PBEsol predicts that HfTiMn3SiH3 in P63mc has a maximum atomic magnetic moment μ_max of 1.19 Bohr magnetons, a saturation magnetisation μ_0M_s of 0.00 T, a Fermi-level spin polarization magnitude of 0.00 % and an energy change from FM to the most stable non-FM ordering of -5 meV per magnetic atom.

r²SCAN gives Zn2PdCo2 in P4/nmm (remark: the magnetic order is undecided) a maximum atomic magnetic moment μ_max of 2.10 Bohr magnetons, a saturation magnetisation μ_0M_s of 0.67 T, a Fermi-level spin polarization magnitude of 47 % and an energy change from FM to the most stable non-FM ordering of 2 meV per magnetic atom.

r²SCAN+rVV10 predicts that MoFeBiYO7 in Cc has a maximum atomic magnetic moment μ_max of 3.79 Bohr magnetons, a saturation magnetisation μ_0M_s of 0.00 T and an energy change from FM to the most stable non-FM ordering of -44 meV per magnetic atom.

Experimentally, FeBiO3 (R3c) has a saturation magnetisation of 0.0013 T (298 K, approximate, epitaxial film of an antiferromagnet). Experimentally, FeBiO3 (R3c) has an ordered moment of 3.9 μB (for Fe, give or take 0.2, including the spin that spreads onto neighbouring oxygen, at 5 K, by inelastic neutron scattering, on a single crystal). r²SCAN+U gives FeBiO3 in P213 a maximum atomic magnetic moment μ_max of 3.94 Bohr magnetons, a saturation magnetisation μ_0M_s of 0.00 T and an energy change from FM to the most stable non-FM ordering of -134 meV per magnetic atom.

r²SCAN predicts that HfSc2Si in P-4 has a maximum atomic magnetic moment μ_max of 0.22 Bohr magnetons, a saturation magnetisation μ_0M_s of 0.00 T, a Fermi-level spin polarization magnitude of 0.00 % and an energy change from FM to the most stable non-FM ordering of -8 meV per magnetic atom.

r²SCAN gives Fe3CrSc2 in P63/mmc a maximum atomic magnetic moment μ_max of 2.68 Bohr magnetons, a saturation magnetisation μ_0M_s of 0.37 T and a Fermi-level spin polarization magnitude of 3 %.

r²SCAN gives Pd2RhNi2 in R-3m (remark: the magnetic order is undecided) a maximum atomic magnetic moment μ_max of 1.07 Bohr magnetons, a saturation magnetisation μ_0M_s of 0.54 T, a Fermi-level spin polarization magnitude of 45 % and an energy change from FM to the most stable non-FM ordering of 0.0 meV per magnetic atom.

r²SCAN+rVV10 predicts that VSb3S6 in P21/m (remark: the magnetic order is undecided) has a maximum atomic magnetic moment μ_max of 1.69 Bohr magnetons, a saturation magnetisation μ_0M_s of 0.10 T and an energy change from FM to the most stable non-FM ordering of 0.0 meV per magnetic atom.

r²SCAN gives Ga2Sc3 in I4/mmm (remark: the magnetic order is undecided) a maximum atomic magnetic moment μ_max of 0.42 Bohr magnetons, a saturation magnetisation μ_0M_s of 0.18 T, a Fermi-level spin polarization magnitude of 14 % and an energy change from FM to the most stable non-FM ordering of 1 meV per magnetic atom.

r²SCAN predicts that Co2Pt8Be7Ga3 in P4/mmm (remark: the magnetic order is undecided) has a maximum atomic magnetic moment μ_max of 0.27 Bohr magnetons, a saturation magnetisation μ_0M_s of 0.00 T, a Fermi-level spin polarization magnitude of 0.00 % and an energy change from FM to the most stable non-FM ordering of -2 meV per magnetic atom.

r²SCAN+D4 predicts that CsV3Se2S in P21/m has a maximum atomic magnetic moment μ_max of 1.44 Bohr magnetons, a saturation magnetisation μ_0M_s of 0.00 T and a Fermi-level spin polarization magnitude of 0.00 %.

r²SCAN gives RuO2 in I41/amd a maximum atomic magnetic moment μ_max of 0.78 Bohr magnetons, a saturation magnetisation μ_0M_s of 0.00 T, a Fermi-level spin polarization magnitude of 0.00 % and an energy change from FM to the most stable non-FM ordering of -43.4 meV per magnetic atom.

r²SCAN+rVV10 gives Ta3C2O2 in P-3m1 (remark: the magnetic order is undecided) a maximum atomic magnetic moment μ_max of 0.08 Bohr magnetons, a saturation magnetisation μ_0M_s of 0.07 T, a Fermi-level spin polarization magnitude of 48 % and an energy change from FM to the most stable non-FM ordering of 1.6 meV per magnetic atom.

r²SCAN predicts that AlGaScFeN4 in P-3m1 has a maximum atomic magnetic moment μ_max of 3.04 Bohr magnetons, a saturation magnetisation μ_0M_s of 0.00 T, a Fermi-level spin polarization magnitude of 0.00 % and an energy change from FM to the most stable non-FM ordering of -220 meV per magnetic atom.

PBEsol gives Cr5Sn in P-3m1 a maximum atomic magnetic moment μ_max of 1.32 Bohr magnetons, a saturation magnetisation μ_0M_s of 0.29 T and a Fermi-level spin polarization magnitude of 61 %.

r²SCAN+rVV10 gives NiLa4Sb5 in P1 a maximum atomic magnetic moment μ_max of 0.60 Bohr magnetons, a saturation magnetisation μ_0M_s of 0.00 T, a Fermi-level spin polarization magnitude of 0.00 % and an energy change from FM to the most stable non-FM ordering of -6 meV per magnetic atom.

r²SCAN gives PtRh5Co4 in C2221 a maximum atomic magnetic moment μ_max of 2.19 Bohr magnetons, a saturation magnetisation μ_0M_s of 1.14 T, a Fermi-level spin polarization magnitude of 23 % and an energy change from FM to the most stable non-FM ordering of 157 meV per magnetic atom.

r²SCAN gives BaMn2SbP in Cmcm a maximum atomic magnetic moment μ_max of 3.87 Bohr magnetons, a saturation magnetisation μ_0M_s of 0.00 T and an energy change from FM to the most stable non-FM ordering of -405.5 meV per magnetic atom.

r²SCAN gives LaSr2Si in P4/nmm (remark: the magnetic order is undecided) a maximum atomic magnetic moment μ_max of 0.09 Bohr magnetons, a saturation magnetisation μ_0M_s of 0.04 T and a Fermi-level spin polarization magnitude of 1 %.

r²SCAN+rVV10 predicts that FeGeTe3 in C2/m has a maximum atomic magnetic moment μ_max of 2.88 Bohr magnetons, a saturation magnetisation μ_0M_s of 0.00 T, a Fermi-level spin polarization magnitude of 0.00 % and an energy change from FM to the most stable non-FM ordering of -116 meV per magnetic atom.

r²SCAN predicts that K2NiF4-type RuBa2O4 in I4/mmm (remark: the magnetic order is undecided) has a maximum atomic magnetic moment μ_max of 1.15 Bohr magnetons, a saturation magnetisation μ_0M_s of 0.22 T, a Fermi-level spin polarization magnitude of 92 % and an energy change from FM to the most stable non-FM ordering of 3 meV per magnetic atom.

r²SCAN+rVV10 predicts that Bi3Ni3Ti2 in C2/m (remark: the magnetic order is undecided) has a maximum atomic magnetic moment μ_max of 0.30 Bohr magnetons, a saturation magnetisation μ_0M_s of 0.01 T, a Fermi-level spin polarization magnitude of 25 % and an energy change from FM to the most stable non-FM ordering of 0.0 meV per magnetic atom.

r²SCAN gives HfScSi in P4/nbm (remark: the magnetic order is undecided) a maximum atomic magnetic moment μ_max of 0.46 Bohr magnetons, a saturation magnetisation μ_0M_s of 0.16 T, a Fermi-level spin polarization magnitude of 2 % and an energy change from FM to the most stable non-FM ordering of 0.0 meV per magnetic atom.

r²SCAN+rVV10 predicts that YNiTiS5 in R3 (remark: the magnetic order is undecided) has a maximum atomic magnetic moment μ_max of 0.79 Bohr magnetons, a saturation magnetisation μ_0M_s of 0.01 T, a Fermi-level spin polarization magnitude of 19 % and an energy change from FM to the most stable non-FM ordering of 0.0 meV per magnetic atom.

r²SCAN predicts that MnTiO4 in I41md has a maximum atomic magnetic moment μ_max of 2.43 Bohr magnetons, a saturation magnetisation μ_0M_s of 0.00 T and an energy change from FM to the most stable non-FM ordering of -14 meV per magnetic atom.

r²SCAN+rVV10 predicts that Nb2SeS2 in P-1 has a maximum atomic magnetic moment μ_max of 1.04 Bohr magnetons, a saturation magnetisation μ_0M_s of 0.00 T, a Fermi-level spin polarization magnitude of 0.00 % and an energy change from FM to the most stable non-FM ordering of -23 meV per magnetic atom.

PBEsol gives Mn2GeC in P63/mmc a maximum atomic magnetic moment μ_max of 1.40 Bohr magnetons, a saturation magnetisation μ_0M_s of 0.00 T, a Fermi-level spin polarization magnitude of 0.00 % and an energy change from FM to the most stable non-FM ordering of -39 meV per magnetic atom.

r²SCAN gives Sc2B in P-6m2 (remark: the magnetic order is undecided) a maximum atomic magnetic moment μ_max of 0.46 Bohr magnetons, a saturation magnetisation μ_0M_s of 0.19 T, a Fermi-level spin polarization magnitude of 2 % and an energy change from FM to the most stable non-FM ordering of 0.0 meV per magnetic atom.

PBEsol gives ZnCoBaAs2 in I-4m2 (remark: the magnetic order is undecided) a maximum atomic magnetic moment μ_max of 0.56 Bohr magnetons, a saturation magnetisation μ_0M_s of 0.00 T, a Fermi-level spin polarization magnitude of 0.00 % and an energy change from FM to the most stable non-FM ordering of -3 meV per magnetic atom.

r²SCAN gives Mn4Sm2Ba2O11 in Ibam (remark: 4f moments left out) a maximum atomic magnetic moment μ_max of 3.15 Bohr magnetons, a saturation magnetisation μ_0M_s of 0.00 T and an energy change from FM to the most stable non-FM ordering of -33 meV per magnetic atom.

r²SCAN+U gives CuFeRu2O6 in C2/m a maximum atomic magnetic moment μ_max of 3.75 Bohr magnetons, a saturation magnetisation μ_0M_s of 0.00 T and an energy change from FM to the most stable non-FM ordering of -11 meV per magnetic atom.

r²SCAN+U predicts that Rh2Ga2FeCu3O9 in P-6m2 (remark: the magnetic order is undecided) has a maximum atomic magnetic moment μ_max of 3.59 Bohr magnetons and a saturation magnetisation μ_0M_s of 0.00 T.